Simulation summary

Cl substituting for Sb in AlSb [F-43m] (1 in 16) was studied in r²SCAN, where its lattice constant a equals 6.174 angstrom, its ⟨d⟩ from the doped site to its 4 NNs equals 2.711 angstrom and its atomic volume change ΔΩ/Ω0 equals -0.137 %.

Substitutional Cr on the Nb site (site 3 of 3) in Ta7Nb5 [Cmmm, No. 65] (1 in every 10 substituted) was studied in r²SCAN, where its lattice constant a equals 6.592 angstrom, its lattice constant b equals 19.70 angstrom, its lattice parameter c equals 3.287 angstrom, its ⟨d⟩ from the doped site to its 8 NNs equals 2.773 angstrom and its atomic volume change ΔΩ/Ω0 equals -1.471 %.

Substitutional Cd on the Ga site in In3GaN2As2 [Amm2, No. 38] (1 in every 4 substituted) was studied in r²SCAN, where its lattice constant a equals 3.780 angstrom, its lattice constant b equals 7.718 angstrom, its lattice parameter c equals 11.13 angstrom, its ⟨d⟩ from the doped site to its 2 NNs equals 2.402 angstrom and its atomic volume change ΔΩ/Ω0 equals 1.098 %.

Within PBEsol, MgSiO3 [Cm] is found to have a lattice constant a of 12.18 angstrom, a lattice constant b of 2.813 angstrom, a lattice parameter c of 5.988 angstrom, a theoretical density of 3.366 g cm⁻³, a mean NN distance of 1.744 angstrom and a conventional unit-cell parameter β of 105.0 deg. Measurements on MgSiO3 (enstatite, Pbca) find a density of 3190 kg/m³.

Within r²SCAN, substitutional Al on the Ga site in WNi6Ga [P4/mmm, No. 123] (1 in every 4 substituted) is found to have a lattice constant a of 3.569 angstrom, a lattice parameter c of 7.111 angstrom, a ⟨d⟩ from the doped site to its 12 NNs of 2.521 angstrom and an atomic volume change ΔΩ/Ω0 of -0.090 %.

Within r²SCAN, Cd substituting for In in Y3Rh2AuIn3 [P-62m] (11.1% Cd) (remark: doubtful: the k-mesh, or the interpolation on it, may be too coarse) is found to have a lattice constant a of 7.575 angstrom and a lattice parameter c of 3.934 angstrom.

Within HSE06, substitutional Li on the Na site in KNaRu2O6 [C2/c, No. 15] (Li doping level: 16.7%) (remark: not the ground state) is found to have a lattice constant a of 8.059 angstrom, a lattice constant b of 13.73 angstrom, a lattice parameter c of 6.903 angstrom, a ⟨d⟩ from the doped site to its 4 NNs of 2.136 angstrom and an atomic volume change ΔΩ/Ω0 of -1.227 %.

O substituting for N (site 2 of 4) in YScN2 [P2/m] (1 in 12) was studied in r²SCAN, where its lattice constant a equals 5.757 angstrom, its lattice constant b equals 3.329 angstrom, its lattice parameter c equals 8.138 angstrom, its ⟨d⟩ from the doped site to its 6 NNs equals 2.390 angstrom and its atomic volume change ΔΩ/Ω0 equals -0.427 %.

Within r²SCAN, LaScZn2 [P4/mmm, No. 123] is found to have a lattice constant a of 3.490 angstrom and a lattice parameter c of 7.260 angstrom.

SnH2F2 [P2_1, No. 4] was studied in rVV10, where its lattice constant a equals 5.241 angstrom, its lattice constant b equals 5.230 angstrom, its lattice parameter c equals 5.693 angstrom, its theoretical density equals 3.536 g cm⁻³, its mean NN distance equals 1.573 angstrom and its conventional unit-cell parameter β equals 107.2 deg.

LaGeI [P-3m1] was studied in r2SCAN+D3(BJ), where its lattice constant a equals 4.388 angstrom, its lattice parameter c equals 11.69 angstrom, its theoretical density equals 5.768 g cm⁻³, its mean NN distance equals 3.007 angstrom and its mean interlayer spacing ⟨d⟩ equals 11.69 angstrom. In the lab, LaGeI (P-3m1) shows a = 4.272, c = 11.835 Å.

Si substituting for Al in MgPt9Al2 [P4/mmm] (1 in 8) was studied in r²SCAN, where its lattice constant a equals 3.899 angstrom, its lattice parameter c equals 11.75 angstrom, its ⟨d⟩ from the doped site to its 12 NNs equals 2.778 angstrom and its atomic volume change ΔΩ/Ω0 equals 0.194 %.

Within HSE06, Hg4Zn12SeS15 [Cm] is found to have a lattice constant a of 12.90 angstrom, a lattice constant b of 15.66 angstrom and a lattice parameter c of 9.384 angstrom.

Within r²SCAN, SrCaSb [I4/mmm, No. 139] is found to have a lattice constant a of 4.892 angstrom and a lattice parameter c of 17.34 angstrom.

Within r²SCAN, substitutional Zn on the Sn site in Y5Sn3 [P6_3/mcm, No. 193] (1 in every 12 substituted) is found to have a lattice constant a of 8.924 angstrom, a lattice parameter c of 6.616 angstrom, a ⟨d⟩ from the doped site to its 11 NNs of 3.313 angstrom and an atomic volume change ΔΩ/Ω0 of -0.414 %.

Within r²SCAN, substitutional In on the Al site (site 2 of 2) in LaIrAl2 [R3m, No. 160] (1 in every 16 substituted) is found to have a lattice constant a of 4.370 angstrom, a lattice parameter c of 16.08 angstrom, a ⟨d⟩ from the doped site to its 6 NNs of 2.826 angstrom and an atomic volume change ΔΩ/Ω0 of 0.636 %.

Within r²SCAN, substitutional As on the Al site in RuAl2 [I4/mmm, No. 139] (1 in every 18 substituted) is found to have a lattice constant a of 3.148 angstrom, a lattice parameter c of 8.359 angstrom, a ⟨d⟩ from the doped site to its 14 NNs of 2.816 angstrom and an atomic volume change ΔΩ/Ω0 of 0.646 %.

Within HSE06, substitutional Ru on the Ag site in chalcopyrite AgAlSe2 (1 in every 10 substituted) is found to have a lattice constant a of 5.985 angstrom, a lattice parameter c of 11.02 angstrom, a ⟨d⟩ from the doped site to its 4 NNs of 2.589 angstrom and an atomic volume change ΔΩ/Ω0 of -0.502 %.

BaSrF2 [R-3m, No. 166] was studied in r²SCAN, where its lattice constant a equals 4.449 angstrom, its lattice parameter c equals 19.88 angstrom, its theoretical density equals 3.844 g cm⁻³, its mean NN distance equals 2.503 angstrom and its shortest interatomic distance equals 2.432 angstrom.

Within r²SCAN, substitutional In on the Sn site in La3Ir2PtSn3 [P31m, No. 157] (1 in every 9 substituted) is found to have a lattice constant a of 7.559 angstrom, a lattice parameter c of 4.239 angstrom, a ⟨d⟩ from the doped site to its 4 NNs of 2.903 angstrom and an atomic volume change ΔΩ/Ω0 of 0.066 %.

Substitutional La on the Ba site in BaSi2 [P4_332, No. 212] (1 in every 8 substituted) was studied in r²SCAN, where its lattice constant a equals 6.701 angstrom, its ⟨d⟩ from the doped site to its 8 NNs equals 3.294 angstrom and its atomic volume change ΔΩ/Ω0 equals -1.587 %.

Within r²SCAN, Pb3O4 [Pbam] is found to have a lattice constant a of 6.954 angstrom, a lattice constant b of 9.948 angstrom and a lattice parameter c of 3.449 angstrom.

YAu2Ga2 [I4/mmm, No. 139] was studied in r²SCAN, where its lattice constant a equals 4.032 angstrom and its lattice parameter c equals 12.12 angstrom.

Within r²SCAN, Si3C2Ge [Cm] is found to have a lattice constant a of 11.31 angstrom, a lattice constant b of 3.270 angstrom, a lattice parameter c of 4.903 angstrom, a theoretical density of 3.665 g cm⁻³, a mean NN distance of 1.839 angstrom and a conventional unit-cell parameter β of 115.3 deg.

Within r²SCAN, Pd2AuGa2 [P4/mbm, No. 127] is found to have a lattice constant a of 7.119 angstrom, a lattice parameter c of 3.033 angstrom, a theoretical density of 11.86 g cm⁻³, a mean NN distance of 2.599 angstrom and a shortest interatomic distance of 2.566 angstrom.

Substitutional Pt on the Ni site in RhNi2Zn3 [P4/mmm, No. 123] (1 in every 8 substituted) was studied in r²SCAN, where its lattice constant a equals 2.939 angstrom, its lattice parameter c equals 8.606 angstrom, its ⟨d⟩ from the doped site to its 14 NNs equals 2.715 angstrom and its atomic volume change ΔΩ/Ω0 equals 1.922 %.

Within r²SCAN, In5GaP5As [P3m1, No. 156] is found to have a lattice constant a of 4.148 angstrom and a lattice parameter c of 20.35 angstrom.

Within r2SCAN+D3(BJ), SnTaVS6 [Cm, No. 8] is found to have a lattice constant a of 18.47 angstrom, a lattice constant b of 3.478 angstrom, a lattice parameter c of 5.784 angstrom, a theoretical density of 4.854 g cm⁻³, a mean NN distance of 2.429 angstrom and a conventional unit-cell parameter β of 91.31 deg.

As substituting for S (site 2 of 2) in CdHgS2 [Pmc21] (1 in 16) was studied in r²SCAN, where its lattice constant a equals 4.160 angstrom, its lattice constant b equals 7.252 angstrom, its lattice parameter c equals 6.858 angstrom, its ⟨d⟩ from the doped site to its 4 NNs equals 2.566 angstrom and its atomic volume change ΔΩ/Ω0 equals 0.562 %.

Within r²SCAN, substitutional Ge on the Sb site (site 2 of 2) in Y6As2Sb3Bi [P-1, No. 2] (1 in every 12 substituted) is found to have a lattice constant a of 4.298 angstrom, a lattice constant b of 8.631 angstrom, a lattice parameter c of 9.622 angstrom, a ⟨d⟩ from the doped site to its 6 NNs of 2.981 angstrom and an atomic volume change ΔΩ/Ω0 of -0.586 %.

Within r²SCAN, substitutional Sn on the Ga site in Ta5GaSi2 [Fmmm, No. 69] (1 in every 4 substituted) is found to have a lattice constant a of 9.341 angstrom, a lattice constant b of 9.342 angstrom, a lattice parameter c of 11.93 angstrom, a ⟨d⟩ from the doped site to its 10 NNs of 2.851 angstrom and an atomic volume change ΔΩ/Ω0 of 1.182 %.

MgBeSe2 [P3m1] was studied in r²SCAN, where its lattice constant a equals 3.904 angstrom, its lattice parameter c equals 6.543 angstrom, its theoretical density equals 3.677 g cm⁻³, its mean NN distance equals 2.321 angstrom and its shortest interatomic distance equals 2.218 angstrom.